First-principles data

GGA-PBEsol run on Ti3Pt2Zn [Pmma], V substituting for Ti (next to 4 Pt, 4 Ti and 4 Zn), 1 in 12 (remark: doubtful) finished: net magnetic moment of the simulation cell (spin only) = 0.403 μ_B
LDA run on Ca2HfO4 [Pbam], (100) surface, 11.4 Å film finished: EA = 3.43 eV
HISS run on SrCrMn2F8 (strontium chromium manganese fluoride) [Cmmm, orthorhombic], (100) surface, 10.5 Å film (remark: not the ground state) finished: EA = 2.60 eV
GGA-PBEsol run on VAu8 intermetallic [I4/mmm, tetragonal], (110) surface, 18.5 Å film (remark: not the ground state) finished: density of states within about 0.2 eV of the Fermi energy = 0.753 states/eV per atom, near-EF spin polarization = 44.01 %, largest local magnetic moment (spin contribution) = 2.361 μ_B
r²SCAN run on YZrGe (yttrium zirconium germanide) [P4/nmm, tetragonal], (100) surface, 8.3 Å film finished: surface energy = 1.56 J/m2
HLE16 run on UO3 [P212121], (100) surface, 13.0 Å film finished: ionisation energy = 8.94 eV
GGA-PBEsol run on Rh4Cu intermetallic [I4/m, tetragonal] finished: c33 = 390.4 GPa, c44 = 167.0 GPa, isotropic Poisson ratio (VRH) = 0.288, speed of sound (longitudinal, polycrystalline) = 6.072 km s⁻¹, aggregate shear-wave velocity VS = 3.313 km s⁻¹, Debye temperature (elastic) = 466.1 K
HISS run on Bi2O3 (bismuth oxide) [Pbcn, orthorhombic], (010) surface, 5.2 Å film finished: calculated band gap = 4.49 eV; vs expt.: bulk Bi2O3 (α): band gap = 2.85 eV (indirect)
sX-LDA run on MgAgCuIn intermetallic [F-43m, cubic], Zn dopant on an In site, 1 in 8 finished: density of states within about 0.4 eV of the Fermi energy = 0.193 states/eV per atom
evGW0@PBEsol run on diamond cubic Si [Fd-3m] finished: calculated largest eigenvalue gap in the neighborhood of the Fermi level = 0.933 eV, calculated occupied-unoccupied gap = 0.933 eV; vs expt.: band gap = 1.1 eV (crystalline)
r²SCAN run on CaWO4 (calcium tungsten oxide) [P2/c, monoclinic] finished: cell volume per atom = 12.9 Å3/atom; vs expt.: CaWO4 (I41/a): volume = 13.04 Å³/atom (298 K, diffraction)
TASK run on Cs2PdS2 (cesium palladium sulfide) [Immm, orthorhombic], Cl dopant on a S site, 1 in 14 finished: calculated largest eigenvalue gap in the neighborhood of the Fermi level = 0.651 eV, calculated occupied-unoccupied gap = 0.651 eV
PET-OMat-S (machine-learned potential) run on Zr3TiSeTe7 [P3m1], neutral Te vacancy (site 4 of 7), 36-atom cell, from the pure elements (remark: doubtful: it includes the strain energy of another functional's geometry) finished: E_f = 2.13 eV
LDA run on Ca3SeC3 [P-6m2, hexagonal], (11-20) surface, 8.1 Å film finished: ionisation energy = 3.39 eV
GGA-PBEsol run on ScRh2Si (scandium rhodium silicide) [I4/mmm, tetragonal], (100) surface, 6.2 Å film finished: density of states within about 0.2 eV of the Fermi energy = 0.833 states/eV per atom
SOGGA11 run on NpIn3 [Pm-3m], Zr substituting for Np, 1 in 8 (remark: doubtful: the moment doesn't fit the electron count, so bands are partly filled on this k-mesh) finished: net magnetic moment of the simulation cell (spin only) = 4.455 μ_B, largest local magnetic moment (spin contribution) = 3.952 μ_B
HISS run on Ca2AlGaAs2O2 [Cm] finished: calculated band gap = 2.72 eV
LDA run on Zr5Zn4Ga intermetallic [P4/mmm, tetragonal], (110) surface, 8.7 Å film finished: density of states within about 0.2 eV of the Fermi energy = 0.927 states/eV per atom
r2SCAN+D3(BJ)-ATM run on CaAu2Al intermetallic [R-3m, rhombohedral] finished: cell volume per atom = 21.2 Å3/atom
r²SCAN run on MgV2O4 [I41/amd] (remark: not the ground state) finished: density of states within about 0.4 eV of the Fermi energy = 0.513 states/eV per atom, near-EF spin polarization = 99.54 %, largest local magnetic moment (spin contribution) = 1.647 μ_B; vs expt.: ordered moment = 0.7 μB (for V, neutron diffraction)
HSE12s run on Sn3Si4C3 [P1, triclinic], neutral C vacancy (site 3 of 3), 30-atom cell finished: density of states within about 0.4 eV of the Fermi energy = 0.215 states/eV per atom
r2SCAN+D3(BJ) run on LuPO4 [I4_1/a, tetragonal], neutral Lu vacancy, 24-atom cell, from the pure elements (remark: doubtful: it includes the strain energy of another functional's geometry) finished: E_f = 15.75 eV
LDA run on cubic Na3PSe4 [I-43m], S substituting for Se, 1 in 16 (remark: doubtful: it includes the strain energy of another functional's geometry) finished: substitution energy E_sub = -0.46 eV
HSE06 run on ScTaO4 (scandium tantalum oxide) [P2_1/c, monoclinic], S dopant on an O site (next to 1 Sc and 2 Ta), 1 in 24 finished: calculated largest eigenvalue gap in the neighborhood of the Fermi level = 3.448 eV, calculated occupied-unoccupied gap = 3.448 eV
HISS run on BaAgBiSe3 [P21/m] finished: calculated smallest direct gap = 1.838 eV
GGA-PBEsol run on Sc4AsSe4 [I4/m, tetragonal] finished: K0 = 68 GPa
PET-OMat-S (machine-learned potential) run on PdAu3Cu2In3 intermetallic [P-62m, hexagonal], neutral Cu vacancy, 27-atom cell, from the pure elements finished: E_f = -0.11 eV
rev-vdW-DF2 run on PbGeSe2 [Cm, monoclinic] finished: cell volume per atom = 28.9 Å3/atom
HSE12s run on melilite-type Sr2MnSi2O7, neutral Si vacancy, 48-atom cell finished: calculated occupied-unoccupied gap = 1.404 eV, net magnetic moment of the simulation cell (spin only) = 16 μ_B, largest local magnetic moment (spin contribution) = 3.493 μ_B
LDA run on ordered CdSe0.5Te0.5 [Pmc2_1, orthorhombic], S dopant on a Se site, 1 in 8 (remark: doubtful: it includes the strain energy of another functional's geometry) finished: substitution energy E_sub = -0.22 eV
HSE06 run on CaCu4Zn2 intermetallic, (101)-oriented slab, about 8 Å thick (on the ordered crystal's own axes) finished: density of states within about 0.2 eV of the Fermi energy = 0.358 states/eV per atom
LDA run on CuAgRhI6 (copper silver rhodium iodide) [R3, rhombohedral] finished: density of states within about 0.4 eV of the Fermi energy = 0.782 states/eV per atom